Simulation summary

[r2SCAN meta-GGA] lithium calcium orthosilicate(100) slab (I-42m), 7.5 Å film: valence band maximum below the vacuum level = 7.19 eV
[GGA-PBEsol] wurtzite indium(III) arsenide(10-10) slab (P6_3mc), 3.7 Å film: mean nearest-neighbor separation = 2.597 Å, film thickness t from the outermost nuclear positions = 2.031 Å, smallest interatomic separation = 2.597 Å
[HSEsol] MgCdZn2O4(010) slab (Amm2), 8.0 Å film: calculated E_gap = 0.60 eV
[r2SCAN meta-GGA] W7Mo (P-4m2): lattice constant a = 5.063 Å, cell parameter along the c axis = 5.044 Å
[PET-OMat-S+D3(BJ) (machine-learned potential)] Ga4Se3S (P3m1), Al substituting for Ga (site 1 of 4), 1 in 16: substitution energy = -0.25 eV
[RPBE] Ti2HfCN2 (Imm2) (remark: doubtful: it includes the strain energy of another functional's geometry): formation enthalpy = -1.46 eV/atom
[GGA-PBEsol] LaNiBN (P4/nmm), (001) surface, 7.5 Å film: electronic density of states near the Fermi level (within about 0.2 eV) = 0.537 states/eV per atom
[DFT-LDA] ZrSeS2 (Pm): average electron effective mass = 0.69 mₑ
[PBE+D3(BJ)] Se (P3121), neutral O interstitial, 27-atom cell: maximum change in position of a host atom = 0.417 Å
[vdW-DF-cx] Bi3SbSTe5 (P1), neutral Bi vacancy (site 2 of 3), 30-atom cell, from the pure elements (remark: doubtful: it includes the strain energy of another functional's geometry): formation energy = 1.83 eV
[HSEsol] alpha-tin(II) sulfide(110) slab (Pnma), 7.6 Å film: calculated E_gap = 1.54 eV; vs expt.: bulk SnS (orthorhombic, Pnma): band gap 1.07 eV (ceramic)
[DFT-LDA] Ga2TeSe (P-3m1): calculated lowest direct bandgap = 0.206 eV; vs expt.: GaTe0.5Se0.5 (alloy, monoclinic, C2/m): band gap 1.8 eV (nanostructure, photoluminescence)
[HSE06@PBE] rutile SnO2 (P42/mnm), (001) surface, 8.0 Å film: calculated lowest direct bandgap = 2.184 eV; vs expt.: SnO2 (P42/mnm): band gap 3.6 eV (n-type)
[GGA-PBEsol] Ta3CN2 (Ama2): cell volume per atom = 11.5 Å³ per atom
[PW91] InGaBi2(001) slab (P4_2/nmc), 19.7 Å film (remark: doubtful): electronic density of states near the Fermi level (within about 0.2 eV) = 0.332 states/eV per atom
[GGA-PBE] Ti2N2O (Cmc2_1): cell volume per atom = 16.7 Å³ per atom
[GGA-PBE] HfMoSi2C4 (P3m1), W dopant on a Mo site, 1 in 4: substitution energy = 0.00 eV
[GGA-PBE] Zn3SSe2 (P3m1): lattice constant a = 3.988 Å, cell parameter along the c axis = 9.775 Å, D_calc = 4.763 g/cm³, mean nearest-neighbor separation = 2.418 Å, smallest interatomic separation = 2.358 Å
[PBE+D3] Ba3SrSi8 (C2/m): electronic density of states near the Fermi level (within about 0.4 eV) = 0.330 states/eV per atom
[HSE06 hybrid DFT] CdZn4S3Te2 (R3m), (11-20) surface, 8.3 Å film: calculated E_gap = 2.56 eV
[r2SCAN meta-GGA] NiSiAs (F-43m), (110) surface, 5.9 Å film: electronic density of states near the Fermi level (within about 0.2 eV) = 0.391 states/eV per atom
[GGA-PBE] HfTiN2(001) slab (Pmmn), 18.7 Å film: work function Φ = 3.64 eV
[r2SCAN meta-GGA] ScInN2(110) slab (P4/mmm), 6.8 Å film: valence band maximum below the vacuum level = 3.83 eV
[DFT-LDA] TiBi2AlO6(11-20) slab (R-3), 11.1 Å film (remark: doubtful: it includes the strain energy of another functional's geometry): surface energy per unit area = 0.69 J/m^2
[Stillinger-Weber (force field)] Cd4HgS5 (I-4m2): cell volume per atom = 24.9 Å³ per atom
[HSEsol] wurtzite AlAs (P63mc), Sn substituting for As, 1 in 18 (remark: doubtful): total magnetic moment per cell = 1 μ_B
[r2SCAN meta-GGA] Ga2Al2SbAs3 (Fmm2) (remark: doubtful: it includes the strain energy of another functional's geometry): formation enthalpy = -0.45 eV/atom
[r2SCAN meta-GGA] InAl2Sb3(100) slab (I-4m2), 6.7 Å film: valence band maximum below the vacuum level = 4.98 eV
[GGA-PBEsol] wurtzite aluminium antimonide(11-20) slab (P6_3mc), 13.1 Å film: surface energy per unit area = 0.57 J/m^2
[rev-vdW-DF2] PbCdSe2 (P3m1), neutral Se vacancy (site 2 of 4), 32-atom cell: calculated largest gap near EF = 0.524 eV, calculated energy of the lowest unoccupied state relative to the highest occupied state = 0.524 eV
[GGA-PBEsol] willemite-II Si3N4 (I-43d), neutral Li interstitial, 28-atom cell: calculated largest gap near EF = 2.815 eV, calculated energy of the lowest unoccupied state relative to the highest occupied state = 0.000 eV; vs expt.: undoped Si3N4 (amorphous): band gap 5.0 eV (approximate value)
[r2SCAN meta-GGA] MgHgIn4S8 (F-43m), Au substituting for Hg, 1 in 4: lattice constant a = 10.85 Å, mean dopant-site bond length (CN = 4) = 2.473 Å, per-atom volume change ΔV/V0 = -0.535 %